Simulation summary

* PtAs2 (P-3m1): PBE+D3(BJ) formation enthalpy -0.18 eV per atom [measured: PtAs2 (Pa-3): formation enthalpy = -176 kJ/mol, or -0.607 eV per atom (give or take 0.051, at 298 K, from decomposition pressures by torsion effusion)]
* VO2 (I4/m), at 5 GPa: DFT (LDA) net magnetization 0.33 μ_B/atom
* Y₄O₃S₃ (P2/m): DFT-r2SCAN volume per atom 18.7 A^3/atom
* Na₃AgS₂ (Ibam), +0.5% biaxial strain in the (001) plane: DFT-PBEsol static dielectric constant ε0 7.1
* Pt3TeSe5 (P31m): DFT-PBEsol formation enthalpy -0.40 eV per atom
* Mn₂Fe₃Co₃ (Pmm2), +2.4% uniaxial strain along [100]: MACE-MPA-0 (machine-learned potential) strain energy -1.671 meV per atom, uniaxial stress (tension positive) -3.023 GPa
* LiLaP₂O₇ (I4̄m2): DFT (LDA) (remark: doubtful) average DOS within approximately ±0.4 eV of the Fermi level 0.050 states/eV per atom
* Mn₂SeTe (P6̄m2), +2.4% biaxial strain in the (0001) plane: DFT-PBE net magnetization 0.00 μ_B/atom
* ScInN2 (P4/mmm): WC volume per atom 12.1 A^3/atom
* Sn7Si5 (P3m1), -2.4% uniaxial strain along [11-20]: GFN1-xTB (tight binding) volume per atom 27.8 A^3/atom
* cubic SrSnO₃, on the lattice of CaSnO3: HSE06@PBE theoretical Eg 3.66 eV [measured: unstrained SrSnO3 (orthorhombic perovskite, Pnma): band gap = 4.27 eV (indirect)]
* Ga₃ScAl₂N₆ (P31m), +0.5% biaxial strain in the (0001) plane: PET-OMat-S (machine-learned potential) strain energy 0.657 meV per atom, mean in-plane stress σ∥ (positive = tensile) 1.783 GPa